Simulation summary

Calculations on Cd2BeTe3 [P3m1, No. 156] ((0001)-plane biaxial strain: +2.4%, cell clamped out of plane) with GLLB-SC yield a calculated band gap E_g of 1.79 eV.
With DFT-r2SCAN, we obtain for SrRhGa3 [I4mm] a formation energy per atom of -0.59 eV atom⁻¹.
Calculations on GeS2 (germanium disulfide) [I-42d, No. 122] (ε_biax = -1.2% in the (110) plane) with MACE-MPA-0 (machine-learned potential) yield an atomic volume of 25.0 Å3/atom. When unstrained GeS2 (I-42d) is measured, the volume is 22.88 Å³/atom (diffraction).
Calculations on Ga3B4As7 [R3m, No. 160] with DFT-HSE06 yield a calculated band gap E_g of 0.96 eV.
Calculations on CuCs5O2Te [P4/mmm, No. 123] with GAM yield a CBM effective mass of 0.48 m₀.
Calculations on Cd2STe [I-42d, No. 122] with DFT (LDA) yield a lowest zone-center optical phonon frequency (negative if imaginary) of 33.12 1/cm.
Calculations on CuRhIrTi [F-43m, No. 216] with DFT-r2SCAN yield a formation energy per atom of -0.55 eV atom⁻¹.
Calculations on Ga6InP7 [R3m, No. 160] (at 6 GPa) with DFT-r2SCAN yield a calculated band gap E_g of 1.37 eV.
Calculations on AlIr3Ti2 [P4/mmm, No. 123] with PET-OMat-S (machine-learned potential) yield an elastic modulus C44 of 78.61 GPa, a polycrystalline Poisson's ratio ν (Hill average) of 0.326, a speed of sound (longitudinal, polycrystalline) of 5.039 km s⁻¹, a transverse acoustic velocity v_T in polycrystalline form of 2.563 km s⁻¹ and an elastic-constant Debye temperature T_D of 349.6 K.
Calculations on Sr2Se3S3 [P1, No. 1] with PET-MAD-S 1.6 (machine-learned potential) yield a bulk modulus K of 33 GPa.
With DFT-PBEsol, we obtain for SnGaTi2 [I-4m2, No. 119] a formation energy per atom of -0.43 eV atom⁻¹.
Calculations on W3Ta4 [I4/mmm, No. 139] with DFT-r2SCAN (remark: without LO-TO splitting) yield a top zone-centre optical mode of 191 1/cm.
With EAM (force field), we obtain for Cu5AgPt2 [P4/mmm, No. 123] a bulk modulus K of 135 GPa.
With DFT-HSE06, we obtain for SnCs2Cl2I2 [I4/mmm, No. 139] (ε_biax = +1.6% in the (100) plane) (remark: without LO-TO splitting) a top zone-centre optical mode of 111 1/cm.
Calculations on AgBaBr6 [R-3m, No. 166] with DFT-PBEsol yield a mass per unit volume of 4.968 g/cm3, an average distance from each atom to its closest neighbor of 2.688 Å, a lattice parameter a of 10.26 Å, a unit-cell parameter c of 7.975 Å and a mean first-shell distance at the Br site of 2.606 Å.
With M06-2X, we obtain for Ga2Al2N3As [Cmm2] a calculated minimum direct band gap of 2.858 eV.
Calculations on RhNaCs2I4Br2 [C2/m, No. 12] with DFT-r2SCAN (remark: doubtful) yield a CBM effective mass of 1.08 m₀.
Calculations on SnIn2Te [I-42d, No. 122] with DFT-r2SCAN yield an atomic volume of 36.5 Å3/atom.
Calculations on GaAl4P5 [I-4] (+0.5% biaxial strain in the (110) plane) with DFT-r2SCAN yield a static dielectric constant ε_0 of 9.9.
Calculations on K4CdAs2 [R-3m] with r2SCAN+rVV10 yield a formation energy per atom of -0.53 eV atom⁻¹.
With WC, we obtain for ZnAuY2 [P4/mmm, No. 123] a near-Fermi-level density of states (DOS, window half-width ≈ 0.2 eV) of 0.732 states/eV per atom and an average band velocity magnitude at E_F of 3.518 10⁵ m/s.
With r2SCAN+rVV10, we obtain for FeC2N2S2 [C2/m, No. 12] (-0.75% uniaxial strain parallel to [100]) (remark: not the ground state) a max. atomic spin moment m_s of 3.388 μB, an energy difference ΔE with respect to the unstrained lattice of 0.373 meV per atom and a uniaxial stress (tension positive) of -0.936 GPa. As measured, unstrained FeC2N2S2 (C2/m) has an ordered moment of 4.95 μB (for Fe, 10 K, neutron powder diffraction).
With optB88-vdW, we obtain for SnCdK2S4 [I-4, No. 82] an atomic volume of 28.9 Å3/atom.
With DFT (LDA), we obtain for Cu6PtIrRh4 [Cm, No. 8] a near-Fermi-level density of states (DOS, window half-width ≈ 0.4 eV) of 1.116 states/eV per atom.